Computed values

Mg$_2$HgCd$_3$S$_3$Te$_3$ [P31m, trigonal] was studied in vdW-DF-C09, where its formation energy equals -0.65 eV/atom. NiAu$_2$Zn [P4/mmm, tetragonal] was studied in GGA-PBEsol, where its volume equals 14.4 Å³/atom. LiBGeO$_4$ [I$\bar{4}$, tetragonal] was studied in PBEsol+D3(BJ), where its volume equals 10.0 Å³/atom. When it is measured, the volume is 9.99 Å³/atom (diffraction). SnC [P42/mnm] (+0.5% uniaxial strain along [001]) was studied in HSE (remark: doubtful: the pseudopotential, basis or grid may have caused an error), where its calculated smallest direct gap equals 2.533 eV. AgHg$_2$GaSe$_3$S [Cm, monoclinic] was studied in HSE, where its calculated smallest direct gap equals 0.715 eV. BiAlF$_6$ [R$\bar{3}$, rhombohedral] (at 8 GPa) was studied in DD-r²SCANH+SOC, where its calculated smallest direct gap equals 8.312 eV. Within r²SCAN, NiMoO$_3$ [R$\bar{3}$, rhombohedral] (-1% biaxial strain in the (0001) plane) is found to have a lattice constant a of 4.816 Å, a lattice constant c of 15.01 Å, a density of 6.694 g/cm³, a mean distance to the nearest neighbour of 1.957 Å, a shortest distance from Ni to its first shell of neighbours of 1.948 Å and a longest distance from Ni to its first shell of neighbours of 2.105 Å. Al5P2As2Sb [Imm2] was studied in r²SCAN, where its formation energy equals -0.57 eV/atom.